First-principles data

Crystal  Symmetry  Case  Functional  Remark  Result  observed
Ti3BBi  Cmcm  -  r2SCAN  -  3d orbital population per Ti atom (occupied states) 2.9; occupied Ti 3d band center relative to the Fermi level -1.65 eV; 2p orbital population per B atom (occupied states) 2.7; occupied B 2p band center relative to the Fermi level -2.33 eV; 6s orbital population per Bi atom (occupied states) 1.6; occupied Bi 6s band center relative to the Fermi level -11.89 eV  -
V7Ni intermetallic  I4/mmm, #139  -  r2SCAN  -  electronic DOS at the Fermi energy 0.85 per eV per atom  -
C8H10Br2Cl4N6O2Pd  P-1, #2  -  r²SCAN+rVV10  -  ΔE_f -0.40 eV per atom  -
BaMgZn2Ga2 intermetallic  P-3m1, #164  -  r2SCAN  metallic, and in good metals electrons carry most of the heat  carrier thermal conductivity at 300 K according to the Wiedemann–Franz law 25 W/(m K); bulk-to-shear modulus ratio 1.57; longitudinal wave speed c_L 4.23 km s⁻¹; v_t 2.48 km s⁻¹; average sound speed v_avg 2.75 km s⁻¹; θ_Debye 292 K; minimum phonon thermal conductivity 0.65 W/(m K)  -
Ba2BiCoO5 (barium bismuth cobalt oxide)  Cmc21, #36  -  r2SCAN  -  average spin moment per Co atom including induced moments 3.82 Bohr magnetons  -
Sc4HfZr3N8 (scandium hafnium zirconium nitride)  R-3m, #166  -  r2SCAN  -  ρλ product along the least favorable axis 11.8 ×10⁻¹⁶ Ω m²  -
Ca2CoSi2O7  P-421m  -  r²SCAN+U  -  maximum spin moment within an atomic sphere 2.50 Bohr magnetons; mean spin-splitting energy over the uppermost 1 eV of the occupied bands 0.000 eV; avg. spin splitting (CBM to CBM + 1 eV) 0.00 eV; energy of the most stable non-altermagnetic spin configuration with respect to the most stable altermagnetic one 0.0 meV per magnetic atom  ordered moment 3.1 μB (for Co, give or take 0.2, at 2 K, by neutron diffraction, on a single crystal)
Rb4Zr3Te16  C2/c  -  r²SCAN+rVV10  -  5p orbital population per Te atom (occupied states) 4.3; occupied Te 5p band center relative to the valence band maximum -2.28 eV  -
Li2NdDyO2Se2  P4mm, #99  -  r2SCAN  -  VB1–VB2 splitting 0.00 eV  -
SnSbP  Cm, #8  antimony-121 Mössbauer spectra  r²SCAN+rVV10  -  average isomer shift relative to InSb -2.27 mm/s  -
Ta2Cr3Al intermetallic  R-3m, #166  -  r2SCAN  -  L* (CIELAB colour) 82; a* (CIELAB colour) -1; CIELAB b* 2; chroma in the CIE L*a*b* colour space 2  -
Na2ThUN4 (sodium thorium uranium nitride)  P2/m, #10  -  r2SCAN  -  VB1–VB2 splitting 0.48 eV  -
Y4Pd3Ge (yttrium palladium germanide)  Pmm2, #25  -  r2SCAN  -  intraband plasma frequency 3.31 eV; Fermi-surface rms average of v_F 3.79 ×10⁵ m/s; figure of merit ρ_0λ 19.3 ×10⁻¹⁶ Ω m²; minimum plasma energy ħω_p 1.88 eV; maximum plasma frequency 3.97 eV; resistivity × MFP along the best axis 13.9 ×10⁻¹⁶ Ω m²  -
Mo2O4(P2O7)  Pnma, #62  -  r2SCAN  -  mean atoms-in-molecules (AIM) charge on Mo 2.86 e; mean atoms-in-molecules (AIM) charge on P 3.92 e; mean atoms-in-molecules (AIM) charge on O -1.23 e  -
Sr3Ag9Al2 intermetallic  Immm, #71  -  r2SCAN  -  principal EFG component V_zz at the Al site 1.78 ×10²¹ V/m²; electric field gradient asymmetry η at the aluminum nucleus 0.99; magnitude of the Al quadrupole coupling constant 6.31 MHz; highest nuclear quadrupole resonance frequency of aluminum 1.67 MHz  -
FePd5P (iron palladium phosphide)  P4/mmm, #123  -  r2SCAN  -  ΔE_f -0.38 eV per atom  -